optB86b-vdW predicts that Hf2SnS2Se4 [P3m1, No. 156] (+1.5% biaxial strain in the (0001) plane) has a V/N of 24.9 Å³ per atom. rVV10 predicts that ZrSe3 [P21/m] has a V/N of 24.8 Å³ per atom. In experiments on ZrSe3 (P21/m), the volume is 23.74 Å³/atom (diffraction). DFT-PBEsol gives NiAs-type BaO [P63/mmc, No. 194] (-2% biaxial strain in the (10-10) plane) a V/N of 19.4 Å³ per atom. DFT-PBEsol predicts that Na2La4Ta2S11O [P1, No. 1] has a V/N of 21.9 Å³ per atom. PET-MAD-S 1.6 (machine-learned potential) predicts that ScTiN2 [R-3m, No. 166] has a V/N of 10.4 Å³ per atom. PET-MAD-S 1.6 (machine-learned potential) gives FrBiCl6 [R-3, No. 148] a V/N of 31.5 Å³ per atom. vdW-DF3-opt1 predicts that Hg2Cu3S3Te2 [R3m, No. 160] has a V/N of 22.6 Å³ per atom. DFT-PBEsol predicts that Ga4AlBN6 [R3] (at 8 GPa) has a V/N of 9.8 Å³ per atom. r²SCAN-L predicts that TiCu2Ir [Fm-3m, No. 225] has a V/N of 13.4 Å³ per atom. PET-MAD-S 1.6 (machine-learned potential) predicts that AuBeAs [P63mc, No. 186] has a V/N of 17.5 Å³ per atom. DFT-PBEsol predicts that Cd4S2SeTe [Amm2] has a V/N of 27.7 Å³ per atom. r²SCAN+rVV10 gives ordered Mo0.75W0.25S0.25Se1.75 [Pm, No. 6] a V/N of 20.3 Å³ per atom.